First-principles data

[PBEsol+D3] orthorhombic Sb4S3Se3 (Pmc2_1), +3.6% [001] uniaxial strain, lateral dimensions fixed: calculated direct gap E_g,dir = 0.895 eV [experiment: Sb4S3Se3 (alloy, Pnma): band gap = 1.33 eV (nanostructure, optical absorption)]
[PBE0@PBE] orthorhombic WO3 (Cmcm): calculated direct gap E_g,dir = 3.708 eV [experiment: WO3 (P21/c): smallest direct gap = 3.5 eV (direct optical gap, photoelectrochemical)]
[r2SCAN meta-GGA] hexagonal MoSTe (P6_3mc): calculated direct gap E_g,dir = 1.453 eV
[DFT (PBEsol)] orthorhombic FeTeS (Pmn2_1): calculated direct gap E_g,dir = 0.486 eV
[PBEsol0] rhombohedral Li2TaNbSe6 (R3): calculated direct gap E_g,dir = 1.445 eV
[GW (G0W0@PBE)] tetragonal PbTiO3, uniaxial [110] strain of -1.5%: calculated direct gap E_g,dir = 4.434 eV
[HSE06 hybrid DFT] monoclinic SiO2 (C2/c): calculated direct gap E_g,dir = 7.473 eV [experiment: SiO2 (P42/mnm): optical gap = 8.75 eV (single crystal, 290 K, optical absorption threshold)]
[revPBE] LuGa3O6 (Cm): calculated direct gap E_g,dir = 2.528 eV
[HSE06 hybrid DFT] monoclinic Sc2TaNbO8 (P2): calculated direct gap E_g,dir = 5.242 eV
[HSE06@PBE] Ba3ReH7 (P63/mmc): calculated direct gap E_g,dir = 1.389 eV
[HSE06 hybrid DFT] trigonal GeSi2 (P-3m1), (0001) plane strained biaxially by -3.6%: calculated direct gap E_g,dir = 1.725 eV
[GW (G0W0@PBEsol)] wurtzite AlN (P63mc), -1% uniaxial strain along [0001] (remark: doubtful: the result may have an error that comes from the set-up or the analysis): calculated direct gap E_g,dir = 5.921 eV [experiment: unstrained AlN (adamantine, P63mc): band gap = 6.2 eV (300 K)]
[r2SCAN meta-GGA] monoclinic W2Mo2S7Se (Pm): calculated direct gap E_g,dir = 1.552 eV
[rev-vdW-DF2] trigonal Ge2Sc2O5 (P-3m1), using the Ge2Ga2O5 cell parameters: calculated direct gap E_g,dir = 0.554 eV
[HSE06@PBE] LiNbO3-type LiTaO3: calculated direct gap E_g,dir = 5.602 eV [experiment: smallest direct gap = 4.9 eV (298 K)]
[r2SCAN+D4] monoclinic InGaSSe (Pm), uniaxial [100] strain of +1.5%: calculated direct gap E_g,dir = 1.012 eV
[revPBE] HfSnO4 (I41/a): calculated direct gap E_g,dir = 2.708 eV
[r2SCAN0] trigonal Al3PAsSb (P3m1), using the Ga3PAsSb cell parameters: calculated direct gap E_g,dir = 2.409 eV
[r2SCAN meta-GGA] rock-salt RbCl (Fm-3m): calculated direct gap E_g,dir = 5.552 eV [experiment: band gap = 8.3 eV]
[r2SCAN meta-GGA] BaCaTi2O6 (P4/mmm), -1% uniaxial strain along [110]: calculated direct gap E_g,dir = 2.488 eV
[DFT (PBE)] CuPt-ordered In2PAs (R3m), (0001) plane strained biaxially by +2% (remark: doubtful: the gap is so narrow that the bands may be crossed or inverted): calculated direct gap E_g,dir = 0.100 eV
[GW (G0W0@PBE)] cubic perovskite LaAlO3, (111) plane strained biaxially by +2.4%: calculated direct gap E_g,dir = 4.721 eV [experiment: unstrained LaAlO3 (perovskite, R-3c): band gap = 5.6 eV]
[r2SCAN meta-GGA] SnSi4C5 (P3m1), +1.12% shear strain between [1-100] and [11-20]: calculated direct gap E_g,dir = 2.722 eV
[optB86b-vdW] hexagonal PbTe (P6_3/mmc): calculated direct gap E_g,dir = 1.136 eV [experiment: PbTe (rocksalt, Fm-3m): smallest direct gap = 0.32 eV (300 K, direct)]
[HSE06@PBE] trigonal In8Te3Se3S2 (P3m1), under +3.6% shear between [11-20] and [0001]: calculated direct gap E_g,dir = 0.491 eV
[DFT (PBE)] monoclinic KYHg2Cl8 (Cm), using the KYCd2Cl8 cell parameters: calculated direct gap E_g,dir = 2.181 eV
[vdW-DF-C09] monoclinic Si2GeO6 (C2), (001) plane strained biaxially by +2.4%: calculated direct gap E_g,dir = 4.476 eV
[DFT (PBEsol)] rhombohedral LuAlO3 (R3c), (0001) plane strained biaxially by +0.8%: calculated direct gap E_g,dir = 4.943 eV
[HSE06 hybrid DFT] monoclinic ScAl5N6 (C2/m): calculated direct gap E_g,dir = 4.620 eV
[GLLB-SC] monoclinic TiSi2O6 (C2): calculated direct gap E_g,dir = 6.893 eV
[r2SCAN meta-GGA] rhombohedral CdSnO3 (R32), (11-20) plane strained biaxially by +1.6%: calculated direct gap E_g,dir = 1.099 eV [experiment: unstrained CdSnO3 (Pnma): band gap = 3.0 eV (powder)]
[optB88-vdW] γ-GaSe (R3m), (0001) plane strained biaxially by -1%: calculated direct gap E_g,dir = 0.726 eV [experiment: unstrained GaSe (R3m): band gap = 2.0 eV]